Computed values

formula & symmetry & case & lab value & theory & remark & result \\
\hline
RuCo3Si8 & C2/m & at 4.5 GPa & - & GFN1-xTB (tight binding) & - & V/N 14.0 A^3/atom \\
orthorhombic Ti$_2$Sn$_3$O$_{10}$ & Cmmm, #65 & strained +3% in shear between [001] and [010] & - & HSE06+D3(BJ) & - & calculated direct band gap 3.311 eV \\
rutile TiO$_2$ & P4$_2$/mnm, #136 & - & smallest direct gap 3.2 eV (rutile) & SCAN & - & calculated direct band gap 2.228 eV \\
Tl2CO & P3m1 & - & - & PBE & - & heat of formation 0.62 eV atom⁻¹ \\
NaV2O5 & Pmmn & - & - & PBE0 & - & maximum site-projected spin moment 0.624 Bohr magnetons \\
tetragonal PbTiO$_3$ & - & - & density 7.9 g/cm³ (single crystal), a = 3.897, c = 4.144 Å (tetragonal) & PBEsol & - & theoretical density 7.997 g/cc; average distance from each atom to its closest neighbor 1.999 Å; unit-cell parameter a 3.875 Å \\
K2TaNbO6 & R3m & +4.5% biaxial strain in the (0001) plane & - & PW91 & - & directionally averaged hole effective mass (harmonic mean) 1.736 mₑ; energy difference ΔE with respect to the unstrained lattice 41.31 meV atom⁻¹; mean in-plane stress (negative in compression) 9.870 GPa \\
A-La$_2$O$_3$ & - & strained +6.75% in shear between [1-100] and [11-20] & - & PBEsol & - & average distance from each atom to its closest neighbor 2.399 Å; shortest O nearest-neighbour distance 2.347 Å; maximum first-shell O–neighbour separation r$_{max}$ 2.792 Å \\
monoclinic ordered SnS$_{0.5}$Se$_{1.5}$ & C2/m, #12 & (100) biaxial strain, ε = -1% & - & PBE+D3(BJ) & doubtful & directionally averaged hole effective mass (harmonic mean) 0.462 mₑ \\
AuCuSnBi & P3m1 & - & - & MACE-MPA-0 (machine-learned potential) & - & polycrystalline shear modulus in the Voigt-Reuss-Hill approximation 17.60 GPa; aggregate Young's modulus Y (VRH) 48.67 GPa; elastic modulus C$_{11}$ 88.85 GPa; elastic modulus C$_{12}$ 62.71 GPa; elastic modulus C$_{13}$ 52.90 GPa; elastic modulus C$_{33}$ 106.3 GPa \\
hexagonal MgCo$_6$Ge$_6$ & P6/mmm, #191 & (10-10) biaxial strain, ε = -0.5% & unstrained MgCo6Ge6 (P6/mmm): volume 13.27 Å³/atom (diffraction) & PBE & - & V/N 13.1 A^3/atom \\
rhombohedral ZnSe & R3m, #160 & - & ZnSe (F-43m): electron mass 0.14 m_e (298 K) & LDA & - & conduction-band effective mass 0.09 mₑ \\
monoclinic Y$_6$ScInN$_8$ & P2/m, #10 & (001) biaxial strain, ε = -0.5% & - & PBE & - & maximum first-shell N–neighbour separation r$_{max}$ 2.451 Å; strain along the (001) plane normal 0.250 % \\
orthorhombic PtGe$_2$ & Cmce, #64 & constrained to the NiGe$_2$ lattice & - & LDA & - & average DOS within approximately ±0.4 eV of the Fermi level 0.284 states/eV per atom \\
Rb2MnSe2 & Ibam & +3.6% shear strain between [010] and [100] & - & PBE & - & average distance from each atom to its closest neighbor 2.948 Å; shortest Rb nearest-neighbour distance 3.492 Å; maximum first-shell Rb–neighbour separation r$_{max}$ 4.155 Å \\
tetragonal Sr$_2$RuPbO$_6$ & I4/m, #87 & - & - & LDA & - & average DOS within approximately ±0.2 eV of the Fermi level 0.334 states/eV per atom; spin polarization P close to the Fermi level -81.02 %; maximum site-projected spin moment 1.477 Bohr magnetons \\
cubic MnPtAs & F-43m, #216 & - & - & PBEsol & without LO-TO splitting & highest Γ-point phonon frequency 206 1/cm \\
cooperite (PtS) & - & (100) biaxial strain, ε = +3% & unstrained PtS (cooperite, P42/mmc): a = 3.47, c = 6.12 Å, density 10.254 g/cm³ (298 K, X-ray diffraction) & PBEsol & - & unit-cell parameter c 6.250 Å; theoretical density 9.994 g/cc; average distance from each atom to its closest neighbor 2.331 Å; shortest Pt nearest-neighbour distance 2.324 Å; maximum first-shell Pt–neighbour separation r$_{max}$ 2.353 Å; strain along the (100) plane normal -2.844 % \\
HgZnS2 & P3m1 & at 8 GPa & - & LDA & - & (V − V$_0$)/V$_0$ -8.724 % \\
tetragonal Sr$_2$ZrHfO$_6$ & I4/m, #87 & - & - & SevenNet-l3i5 (machine-learned potential) & - & heat of formation -3.31 eV atom⁻¹ \\
trigonal ZnHgSTe & P3m1, #156 & - & - & Stillinger-Weber (force field) & - & K$_0$ 65 GPa \\
trigonal CoPdNi & P3m1, #156 & - & - & SevenNet-0 (machine-learned potential) & - & K$_0$ 202 GPa \\
tetragonal BaSrRuTiO$_6$ & P4/nmm, #129 & - & - & PBE & - & theoretical density 6.177 g/cc; average distance from each atom to its closest neighbor 2.143 Å; unit-cell parameter a 5.618 Å; unit-cell parameter c 8.006 Å \\
rhombohedral Y$_2$Sc$_2$InN$_5$ & R3m, #160 & - & - & PBEsol & - & unit-cell parameter a 3.314 Å; unit-cell parameter c 40.02 Å; theoretical density 5.921 g/cc; average distance from each atom to its closest neighbor 2.308 Å \\
hexagonal TaGe & P6$_3$/mmc, #194 & - & - & PBE & - & average DOS within approximately ±0.2 eV of the Fermi level 0.816 states/eV per atom; mean Fermi velocity ⟨v$_F$⟩ 4.004 10⁵ m/s \\
ZrSi3C4 & P3m1 & - & - & GFN1-xTB (tight binding) & doubtful & directionally averaged hole effective mass (harmonic mean) 1.652 mₑ \\
Sr2Zn5Cd5 & P-6m2 & - & - & PBE & - & V/N 22.7 A^3/atom \\
rock-salt TiC & Fm-3m & - & volume 10.13 Å³/atom (diffraction) & PBEsol & - & V/N 9.9 A^3/atom \\
tetragonal MoZrCN & P4/mmm, #123 & - & - & AM05 & - & V/N 11.0 A^3/atom \\
PbS & - & atomically thin sheet & - & HSE06@PBE & - & calculated bandgap energy 2.08 eV \\
tetragonal CsLaBi$_2$O$_7$ & P4/mmm, #123 & - & - & SevenNet-l3i5 (machine-learned potential) & - & polycrystalline shear modulus in the Voigt-Reuss-Hill approximation 25.65 GPa; aggregate Young's modulus Y (VRH) 67.01 GPa; elastic modulus C$_{11}$ 149.6 GPa; elastic modulus C$_{12}$ 29.11 GPa; elastic modulus C$_{13}$ 28.51 GPa; elastic modulus C$_{33}$ 74.17 GPa \\
cubic ordered AlSb$_{0.25}$P$_{0.75}$ & P-43m, #215 & - & - & r2SCAN & without LO-TO splitting & highest Γ-point phonon frequency 414 1/cm \\